As measured, NaSbSe2 (β, NaCl type, high-temperature modification, Fm-3m) has a density of 4.68 g/cm³ (directly measured, not X-ray density).
Q: What does r2SCAN+rVV10 give for hexagonal NaSbSe<sub>2</sub> [P6<sub>3</sub>/mmc, no. 194]?
A: The ρ is 4.87 g/cm^3, the signed distance to the hull of all other phases (positive above) is 47 meV per atom and the atomisation energy per atom is 3.04 eV atom⁻¹.

Q: What does r²SCAN give for CaBe4O5 [Cmc21]?
A: The formation energy per atom is -2.9 eV atom⁻¹.

Task: estimate the GGA-PBE result for tetragonal Ce<sub>2</sub>B<sub>7</sub>C [P4bm, no. 100].
Answer: formation energy per atom -0.5 eV atom⁻¹

Q: What does HSE give for monoclinic ordered K<sub>0.25</sub>Na<sub>0.75</sub>Si [Cc, no. 9]?
A: The calculated direct gap E<sub>g</sub>^dir is 1.77 eV.

Task: estimate the r²SCAN result for orthorhombic BaSiO<sub>2</sub>(OH)<sub>2</sub> [Fdd2, no. 43].
Answer: ρ 3.92 g/cm^3, signed distance to the hull of all other phases (positive above) 4 meV per atom and atomisation energy per atom 5.26 eV atom⁻¹

Task: estimate the HSE result for RbTlTe2 [I4/mcm].
Answer: calculated direct gap E<sub>g</sub>^dir 1.25 eV

Q: What does GGA-PBE give for Cu3Au-type ZrIr<sub>3</sub>?
A: The formation energy per atom is -0.7 eV atom⁻¹.

Q: What does r²SCAN give for antiperovskite Sc<sub>3</sub>SnC?
A: The mean atomic volume is 18 A^3/atom.

Measurements on Mn2FeMoO6 (R3) find an ordered moment of 3.8 μB (for Mn, 10 K, powder neutron diffraction).
Task: estimate the r2SCAN+U result for Mn2FeMoO6 [R3].
Answer: largest atomic magnetic moment 4.09 μ_B, saturation magnetization 0.63 T and energy of the lowest non-ferromagnetic order relative to the ferromagnetic state -94 meV per magnetic atom

Task: estimate the r²SCAN result for Na4BaO3 [Imm2].
Answer: net magnetization 0.0 Bohr magnetons per atom

In experiments on MoB (phase not stated), the density is 8.8 g/cm³ (tetragonal).
Task: estimate the GGA-PBE result for MoB [P-6m2].
Answer: ρ 7.76 g/cm^3, signed distance to the hull of all other phases (positive above) 572 meV per atom, atomisation energy per atom 6.22 eV atom⁻¹ and total DOS at the Fermi energy 0.89 per eV per atom

Experimentally, NbON (P21/c) has a band gap of 2.1 eV (film).
Task: estimate the DD-r2SCANH with spin-orbit coupling result for baddeleyite-type NbON [P21/c].
Answer: calculated band gap E<sub>g</sub> 2.8 eV

Task: estimate the GGA-PBE result for orthorhombic Cs<sub>2</sub>PtCr<sub>2</sub>S<sub>4</sub> [Fmmm, no. 69].
Answer: net magnetization 0.0 Bohr magnetons per atom

Task: estimate the r²SCAN result for hexagonal Nb<sub>5</sub>Rh<sub>3</sub>C [P6<sub>3</sub>/mcm, no. 193].
Answer: ρ 9.48 g/cm^3, atomisation energy per atom 6.67 eV atom⁻¹ and total DOS at the Fermi energy 1.03 per eV per atom

Task: estimate the r²SCAN result for orthorhombic Na<sub>4</sub>Mn<sub>2</sub>O<sub>5</sub> [Fddd, no. 70].
Answer: ρ 3.61 g/cm^3, signed distance to the hull of all other phases (positive above) -29 meV per atom and atomisation energy per atom 4.18 eV atom⁻¹

Task: estimate the HSE result for tetragonal Na<sub>4</sub>SrSeI<sub>4</sub> [I4/mmm, no. 139].
Answer: calculated band gap E<sub>g</sub> 3.8 eV

When CdTe (F-43m) is measured, the formation enthalpy is -92 kJ/mol, or -0.477 eV/atom (298 K).
Task: estimate the r²SCAN result for cadmium(II) telluride.
Answer: formation energy per atom -0.6 eV atom⁻¹

As measured, Ni2TiSn (Fm-3m) has a density of 8.35 g/cm³ (AlCu2Mn type, powder, X-ray density).
Q: What does GGA-PBEsol give for Ni2TiSn [Fm-3m]?
A: The ρ is 8.56 g/cm^3 and the total DOS at the Fermi energy is 0.62 per eV per atom.

Q: What does r2SCAN+rVV10 give for orthorhombic CsSi<sub>2</sub>O<sub>3</sub>N [Imma, no. 74]?
A: The mean atomic volume is 15 A^3/atom.

Q: What does r2SCAN+rVV10 give for K2HgSnTe4 [I-42m]?
A: The elastic shear modulus is 13 GPa.

Task: estimate the r2SCAN+rVV10 result for CdV2O6 [Pm].
Answer: bulk elastic modulus 45 GPa

Q: What does r²SCAN give for LuScCd [P63/mmc]?
A: The elastic shear modulus is 39.6 GPa and the elastic modulus is 98 GPa.

Task: estimate the r²SCAN result for tetragonal Ta<sub>3</sub>W<sub>6</sub>As [P4/nmm, no. 129].
Answer: ρ 17.24 g/cm^3, signed distance to the hull of all other phases (positive above) 48 meV per atom, atomisation energy per atom 7.61 eV atom⁻¹ and total DOS at the Fermi energy 0.27 per eV per atom

Q: What does GGA-PBE give for cubic MnFe<sub>4</sub>Si<sub>3</sub> [Im-3m, no. 229]?
A: The calculated band gap E<sub>g</sub> is 0.0 eV.

Task: estimate the r2SCAN+rVV10 result for Be2CrCl6 [C2/m].
Answer: ρ 2.34 g/cm^3 and atomisation energy per atom 3.75 eV atom⁻¹

Q: What does vdW-DF-cx give for Sn2RuBr6 [R-3]?
A: The mean atomic volume is 29 A^3/atom.

Q: What does r2SCAN+U give for tetragonal K<sub>3</sub>U<sub>4</sub>O<sub>12</sub> [P4/nmm, no. 129] (remark: the magnetic order is undecided)?
A: The net magnetization is 0.1 Bohr magnetons per atom.

Q: What does r2SCAN+D4 give for triclinic P<sub>2</sub>O<sub>2</sub>Cl<sub>2</sub>F<sub>2</sub> [P-1, no. 2]?
A: The mean atomic volume is 19 A^3/atom.

Task: estimate the r²SCAN result for tetragonal ordered SrHf<sub>0.5</sub>Ti<sub>0.5</sub>O<sub>3</sub> [I4/m, no. 87].
Answer: mean atomic volume 13 A^3/atom

Q: What does GGA-PBEsol give for cubic Na<sub>3</sub>Co<sub>4</sub>Ge<sub>4</sub> [I-43m, no. 217]?
A: The ρ is 5.48 g/cm^3 and the total DOS at the Fermi energy is 0.66 per eV per atom.

Measurements on LiGaGe (P63mc) find a volume of 17.07 Å³/atom (diffraction).
Q: What does r²SCAN give for LiGaGe [F-43m]?
A: The mean atomic volume is 17 A^3/atom.

Q: What does r²SCAN give for hexagonal Zr<sub>3</sub>Ti<sub>5</sub>Mo [P-62m, no. 189]?
A: The ρ is 5.82 g/cm^3, the signed distance to the hull of all other phases (positive above) is 121 meV per atom, the atomisation energy per atom is 5.03 eV atom⁻¹ and the total DOS at the Fermi energy is 1.01 per eV per atom.